Computed values

- SnPt2S2Se4 [P3m1], +1.2% uniaxial strain along [1-100]: rev-vdW-DF2 cell volume per atom 21.6 Å3/atom
- A15 V3Pt [Pm-3n], -2% uniaxial strain along [111]: MACE-MPA-0 (machine-learned potential) strain energy per atom 3.806 meV atom⁻¹, longitudinal stress in uniaxial tension (+) or compression (−) -4.373 GPa
- cubic titanium disulphide, [001] axis strained uniaxially by -2.4%: PBEsol theoretical band gap 0.00 eV [experiment: unstrained TiS2 (CdI2 type, P-3m1): band gap = 0.3 eV (single crystal)]
- SnSc4SiS2 [I-4m2]: PBEsol crystal density 4.122 g/cm^3, average distance from each atom to its closest neighbor 2.622 angstrom, lattice parameter a 5.424 angstrom, lattice parameter c 10.70 angstrom, average distance from the Sc site to its 6 nearest neighbors 2.701 angstrom
- UGeS [P4/nmm]: PBEsol cell volume per atom 18.7 Å3/atom [experiment: volume = 20.11 Å³/atom (diffraction)]
- Au2Ag2Mg6Ba [Amm2]: PET-OMAD-S (machine-learned potential) cell volume per atom 21.7 Å3/atom
- Al6CuCo [P-6m2]: PBEsol cell volume per atom 14.5 Å3/atom
- Hf3SnSe8 [R-3m]: LDA reflectance (589 nm) 35.26 %, RI at 589 nm 2.945, imaginary refractive index (589 nm) 1.623, RI at 193 nm 1.825, imaginary refractive index (193 nm) 2.226
- Co5W [Cmmm]: PBEsol cell volume per atom 10.9 Å3/atom
- Sn3Pd [Cmce], +3% biaxial (100) strain at constant perpendicular cell length: PBEsol density of states N(E) averaged over approximately EF ± 0.4 eV 0.390 states/eV per atom, mean in-plane stress σ∥ (positive = tensile) 5.021 GPa
- SnHfSr2O6 [Fm-3m], under an applied pressure of 10 GPa: r²SCAN (remark: doubtful) directionally averaged hole effective mass (harmonic mean) 1.150 m_0
- ordered In0.5Ga0.5As [P3m1]: LDA formation energy -0.23 eV atom⁻¹